Computed values

Ca6SiGeN2 (space group Fm-3m); SCAN; cell volume per atom 21.9 Å³/atom
rhombohedral Li$_2$TaVSe$_6$ (space group R3, #146); DFT (PBEsol); cell volume per atom 20.3 Å³/atom
Ca2BiCl (space group P3m1); GW (G₀W₀@PBEsol); calculated bandgap energy 1.48 eV
trigonal TiSn$_4$S$_8$Se$_2$ (space group P3m1, #156); r2SCAN meta-GGA (remark: doubtful); m$_e$* 0.54 m_e
cubic Cr$_6$CdGe (space group Pm$\bar{3}$, #200), -0.8% (001) biaxial strain; DFT (PBEsol); density of states within about 0.2 eV of the Fermi energy 0.688 states/eV per atom; strain energy 2.246 meV per atom; direction-averaged in-plane stress σ$_{ip}$ (positive for tension) -3.523 GPa
orthorhombic Co$_5$Cu$_3$ (space group Fmm2, #42); DFT (PBEsol); cell volume per atom 10.7 Å³/atom
orthorhombic Ba$_2$SI$_2$ (space group Ibam, #72), +3% axial strain along [010] at fixed cross-section; HSE06@PBE; calculated bandgap energy 3.70 eV
monoclinic MgZn$_7$O$_8$ (space group Pm, #6); DFT (PBEsol); directional harmonic mean hole mass ⟨1/m$_h$*⟩⁻¹ 0.518 m_e
rhombohedral Sn$_2$PbSi (space group R3m, #160); PET-OMat-S (machine-learned potential) (remark: without LO-TO splitting); highest-frequency Γ mode without LO–TO splitting 295 cm⁻¹
CdSnO2 (space group P21/m), on the lattice of PbSnO2; rev-vdW-DF2; calculated bandgap energy 0.53 eV
monoclinic Mg$_2$ScVO$_6$ (space group Cc, #9); DFT (PBE); mean bond length between the Sc site and its 4 nearest neighbours 2.018 Å
trigonal CuAgInSn (space group P3m1, #156); DFT (PBEsol); unit-cell edge length a 4.270 Å; cell length c 5.254 Å; crystal density 8.106 g/cc; mean nearest-neighbor separation 2.609 Å; smallest first-neighbour distance of copper 2.581 Å; longest center-to-vertex distance in the Cu coordination polyhedron 2.682 Å
fergusonite YNbO4 (space group C2/c), at 5 GPa; PET-OMAD-S (machine-learned potential); enthalpy relative to the P$\bar{4}$m2 phase -186.4 meV per atom
Sn2Ge3Si3 (space group Cm); vdW-DF-C09 (remark: doubtful: it includes the strain energy of another functional's geometry); E$_f$ 0.08 eV/atom
cubic Y2O3 (space group Ia-3), -3% biaxial strain in the (001) plane, other dimensions held; DFT (PBEsol); m$_e$* 0.55 m_e
trigonal InGaP$_2$ (space group P3m1, #156); r2SCAN meta-GGA; calculated lowest direct bandgap 1.058 eV; vs expt.: InGaP2 (alloy, F-43m): band gap 1.9 eV (295 K)
trigonal YScAlN$_3$ (space group P3m1, #156), +1.5% (0001) biaxial strain; r2SCAN meta-GGA; cell volume per atom 11.7 Å³/atom
orthorhombic Mn$_6$Pt$_5$Cu (space group Pmmm, #47), -1.6% (010) biaxial strain; DFT (PBE) (remark: doubtful); strain perpendicular to the (010) plane 2.410 %
trigonal CrTiNbN$_3$ (space group P3m1, #156); r2SCAN meta-GGA (remark: doubtful: it includes the strain energy of another functional's geometry); E$_f$ -1.07 eV/atom
SnGeSi (space group P3m1), +1.2% uniaxial strain along [0001]; r2SCAN meta-GGA; ⟨ε$_⊥$⟩ -0.207 %
tetragonal TiWCr$_2$C$_2$ (space group P4mm, #99), ε_[110] = -0.75%, uniaxial; PET-MAD-S 1.6 (machine-learned potential); cell volume per atom 10.8 Å³/atom
trigonal Cd$_2$Zn$_2$S$_3$Se (space group P3m1, #156), +1.5% biaxial (0001) strain at constant perpendicular cell length; Stillinger-Weber (force field) (remark: without LO-TO splitting); highest-frequency Γ mode without LO–TO splitting 431 cm⁻¹
hexagonal InGa$_2$N$_3$ (space group P6$_3$mc, #186), ε_[11$\bar{2}$0] = +3%, uniaxial; DFT (PBEsol); strain energy 7.048 meV per atom; uniaxial stress (tension positive) 6.172 GPa
tetragonal Sr$_2$ZrSnO$_6$ (space group P4/mmm, #123); DFT (PBE); single-crystal elastic constant C33 297.9 GPa; single-crystal elastic constant C44 76.40 GPa; Voigt-Reuss-Hill Poisson ratio ν$_{VRH}$ 0.251; v$_L$ (polycrystal) 6.876 km s⁻¹; polycrystalline transverse sound velocity 3.964 km s⁻¹; θ$_D$ from elastic constants 540.8 K